Simulation summary

When NiPd2Ag [P4/mmm] is calculated with r2SCAN, the volume is 14.5 Å3/atom.
When tetragonal rubidium rhodium fluoride Rb$_{2}$RhF$_{5}$ [No. 123] is calculated with r2SCAN, the volume is 19.1 Å3/atom.
We ran r2SCAN+U+rVV10 on monoclinic WTl$_{2}$Br$_{4}$Cl$_{2}$ [No. 12] and found that its volume is 29.0 Å3/atom.
We ran r2SCAN on Ca2Zn5In [Cmcm] and found that its volume is 20.5 Å3/atom.
Measurements on C14H12CuN2O8S2 (P-1) find a volume of 10.02 Å³/atom (100 K, diffraction). We ran r2SCAN+rVV10 on triclinic C$_{14}$H$_{12}$CuN$_{2}$O$_{8}$S$_{2}$ [No. 2] and found that its volume is 9.7 Å3/atom.
When tetragonal intermetallic TiTa$_{3}$Ir$_{4}$ [No. 123] is calculated with r2SCAN, the volume is 15.6 Å3/atom.
When monoclinic magnesium hafnium zirconium nitride Mg$_{3}$Hf$_{2}$ZrN$_{6}$ [No. 12] is calculated with r2SCAN, the volume is 11.3 Å3/atom.
When rhombohedral lutetium scandium nitride LuScN$_{2}$ [No. 166] is calculated with r2SCAN, the volume is 12.3 Å3/atom.
We ran r2SCAN on Ca2Pt3AuZn4 [P-4m2] and found that its volume is 18.6 Å3/atom.
As measured, C14H18CdO12S2 (P-1) has a volume of 9.94 Å³/atom (295 K, diffraction). When C14H18CdO12S2 [P-1] is calculated with r2SCAN+rVV10, the volume is 9.3 Å3/atom.
We ran r2SCAN+U+rVV10 on monoclinic thallium barium manganese chloride TlBaMnCl$_{5}$ [No. 15] and found that its volume is 33.6 Å3/atom.
We ran r2SCAN on orthorhombic intermetallic Ca$_{2}$Au$_{4}$Al$_{5}$ [No. 69] and found that its volume is 19.9 Å3/atom.